In the lab, YMg (Pm-3m) shows a volume of 27.37 Å³/atom (diffraction). Within r2SCAN meta-GGA, B2 YMg (Pm-3m) is found to have a volume per atom of 28 Å³ per atom.